DFT results

monoclinic ScSb3Se3Te3 (space group Cm)
functional: optB88-vdW
volume: 30.6 Å³ per atom

rhombohedral Co2Fe (space group R3m)
functional: EAM (force field)
volume: 12.0 Å³ per atom

delta′-Ti2N
functional: PBEsol
volume: 12.4 Å³ per atom
measured: volume 12.58 Å³/atom (diffraction)

AlPO4 tridymite (space group P63mc), +2.4% biaxial strain parallel to (0001)
functional: PET-OMAD-S (machine-learned potential)
volume: 18.3 Å³ per atom
measured: unstrained AlPO4 (P3121): volume 12.86 Å³/atom (diffraction)

rhombohedral SnZn3MgO6 (space group R3m), under uniaxial strain of -0.5% in the [1-100] direction
functional: PBE
volume: 12.3 Å³ per atom

paraelectric SbSI, under uniaxial strain of +1.2% in the [010] direction
functional: LDA
volume: 27.7 Å³ per atom
measured: unstrained SbSI (Pnma): volume 29.49 Å³/atom (diffraction)

orthorhombic MgCaSi (space group Pnma)
functional: PET-MAD-S 1.6 (machine-learned potential)
volume: 22.8 Å³ per atom
measured: volume 22.93 Å³/atom (296 K, diffraction)

orthorhombic NiPtSm2P2 (space group Pmc21)
functional: PBE
volume: 19.0 Å³ per atom

Sn2HfZrO6 (space group P4/mmm)
functional: SevenNet-l3i5 (machine-learned potential)
volume: 14.5 Å³ per atom

Ir7Pt (space group Cmmm), -1.2% biaxial strain in the (010) plane
functional: r²SCAN
volume: 14.2 Å³ per atom

orthorhombic AlW3 (space group Immm)
functional: EAM (force field)
volume: 16.5 Å³ per atom

orthorhombic PdMgF4 (space group Cmmm), +1% biaxial strain parallel to (010)
functional: PBE
volume: 13.0 Å³ per atom

tetragonal PbInTe2 (space group P4/mmm)
functional: revPBE+D3(BJ)
volume: 31.3 Å³ per atom

beta-tridymite SiO2 (space group P63/mmc), +1% biaxial strain in the (0001) plane
functional: PBEsol
volume: 17.3 Å³ per atom
measured: unstrained SiO2 (P63/mmc): volume 15.23 Å³/atom (diffraction)

α-Ga2O3 (space group R-3c)
functional: r²SCAN
volume: 9.7 Å³ per atom
measured: Ga2O3 (C2/m): volume 10.44 Å³/atom (273 K, diffraction)

tetragonal SnZrO4 (space group I-4m2)
functional: PBEsol
remark: doubtful
volume: 14.1 Å³ per atom